DFT results

Formula, Symmetry, System, observed, Theory, Average volume per atom [Å^3/atom]
Cu2O, Pn-3m, +1.2% biaxial strain in the (001) plane, unstrained Cu2O (Pn-3m): volume 12.96 Å³/atom (diffraction), rigid-ion Morse (force field), 12.9
ZnS, P63mc, started as P63mc (form 1), "ZnS (8-layer polytype, P63mc): volume 19.71 Å³/atom (diffraction)", WC, 19.2
orthorhombic ordered Mg0.4Zn0.6O, "Imm2, orthorhombic", (010) plane strained biaxially by +3%, -, rigid-ion Morse (force field), 12.2
laitakarite (Bi4Se3), -, (11-20) plane strained biaxially by +3%, unstrained Bi4Se3 (R-3m): volume 30.08 Å³/atom (diffraction), PET-OMat-S+D3(BJ) (machine-learned potential), 30.8
trigonal Hf2ZrTiSe8, "P-3m1, trigonal", (0001) plane strained biaxially by -2.4%, -, optB88-vdW, 24.2
monoclinic RuO4, "C2/c, monoclinic", (100) plane strained biaxially by -0.75%, -, LDA, 12.8
orthorhombic NaNiVO4, "Cmcm, orthorhombic", -, -, PBE+U, 12.1
orthorhombic PdAuSn8, "C222, orthorhombic", -, -, PET-OMAD-S (machine-learned potential), 24.1